| Compound | Symmetry | Case | observed | Functional | Computed E_gap [eV] |
|---|---|---|---|---|---|
| rhombohedral magnesium scandium sulfide | R-3m, no. 166 | shear strain of +5.4% between the [11-20] and [1-100] directions | unstrained MgSc2S4 (Fd-3m): band gap = 3.0 eV (powder, 300 K, optical) | HSE06+D3(BJ) | 2.61 |
| orthorhombic vanadium boride V3B4 | Immm, no. 71 | at a pressure of 4 GPa | - | DFT-PBEsol | 0.00 |
| C16H4Cl4N4 | P-1 | +1% biaxial strain in the (001) plane, other dimensions held | - | HSE06+D3(BJ) | 2.36 |
| monoclinic PbGeAs2O8 | C2/m, no. 12 | - | - | DFT-PBEsol | 2.92 |